{"compound": "MoTe2F", "space_group": "R-3m, #166", "method": "PBEsol", "volume per atom [Å³/atom]": 22.1}
{"compound": "fluorite-type PtIn2", "experiment": "volume = 21.48 Å³/atom (diffraction)", "method": "HSE12s", "volume per atom [Å³/atom]": 21.8}